{"formula": "VSeS", "sg": "P-6m2", "xc": "GGA-PBE", "net magnetization [μB per atom]": 0.27}
{"formula": "PtLiSi", "sg": "#216", "case": "(001)-plane biaxial strain: +2%", "xc": "AM05", "mean atomic volume [Å³/atom]": 15.6}
{"formula": "γ′-trinickel aluminide", "case": "P = 12 GPa", "xc": "r²SCAN", "near-Fermi-level density of states (DOS, window half-width ≈ 0.2 eV) [states/eV per atom]": 0.555, "mean magnitude of the group velocity on the Fermi surface [10⁵ m/s]": 3.308, "spin polarisation in the vicinity of the Fermi level [%]": -61.85, "highest spin magnetic moment among all atomic sites [μ_B]": 0.316, "measured": "Ni3Al (cubic Cu3Au type (L1_2), Pm-3m) at ambient pressure: ordered moment 0.075 μB (for Ni, magnetisation)"}
{"formula": "TaO2 (tantalum(IV) oxide)", "sg": "#225", "case": "P = 6 GPa", "xc": "LAK", "mean atomic volume [Å³/atom]": 10.4, "measured": "TaO2 (I41/a) at ambient pressure: volume 11.31 Å³/atom (diffraction)"}